Calculated properties

At the HSE03 level, a silicon dopant on a gallium site (Si(Ga)) (site 2 of 5) in Ga5AlN6 (P3m1) (20% Si substitution) (remark: doubtful) shows a calculated largest gap near EF of 2.487 eV, a total spin moment ms of the cell of 0.120 Bohr magnetons and a largest local spin magnetic moment μ_spin of 0.030 Bohr magnetons.

According to GGA-PBEsol, the (010) surface of CoFe (Cmmm) (11.9 Å film) has an average distance from each atom to its closest neighbor of 2.392 Å, a height difference between the highest and lowest nuclei in the film of 10.05 Å and a shortest interatomic distance d_min of 2.349 Å.

At the GGA-PBEsol level, As substituting for Ge (site 3 of 4) in SnSi3Ge4 (P3m1) (1 in 16) shows an a-axis length of 4.031 Å, a cell parameter along the c axis of 13.20 Å, a mean distance between the dopant and its 4 nearest neighbours of 2.499 Å and a change in cell volume per atom of 0.381 %.

According to MACE-MPA-0 (machine-learned potential), a (110)-oriented WMoN surface (Imma) (t_film = 7.4 Å) has a γ_surf of 2.35 J/m^2.

According to BLYP, a (11-20)-oriented α-germanium monotelluride surface (R3m) (t_film = 6.2 Å) has a calculated minimum direct energy gap of 0.670 eV.

At the r²SCAN level, an iodine dopant on a tellurium site (I(Te)) (next to 1 Te) in BaThTe4 (C2/m) (1 in every 24 substituted) (remark: doubtful) shows an energy of substitution of -0.20 eV.

At the PET-OMat-S (machine-learned potential) level, ordered Sc0.5In0.25Al0.25N (R-3m) shows an E_form of -1.14 eV per atom.

At the GGA-PBEsol level, the (010) surface of TaNb2C3 (Immm) (8.9 Å film) shows a work function φ of 3.63 eV.

According to HSE06@PBE, the (110) surface of SiSn (F-43m) (8.5 Å film, hydrogen-capped) has a calculated Eg of 1.76 eV.

At the GGA-PBEsol level, Sc3YGaN5 (Cmcm) (remark: doubtful: the cell and its end members may not have kept one structure) shows a mixing enthalpy with respect to I4/mmm Sc3Ga2N5 and I4/mmm Sc3Y2N5 of 59.96 meV per atom.

At the GGA-PBEsol level, CaAlAs (P3m1) shows a compression modulus of 49 GPa.

At the GGA-PBEsol level, LaMn2Ge2 (I4/mmm) shows an electronic density of states near the Fermi level (within about 0.2 eV) of 0.681 states/eV per atom, an electron spin polarization in an energy window around EF of -34.51 % and a largest local spin magnetic moment μ_spin of 2.182 Bohr magnetons. In experiments on it, the ordered moment is 3.13 μB (ThCr2Si2-type tetragonal, for Mn, 28 K, powder neutron diffraction).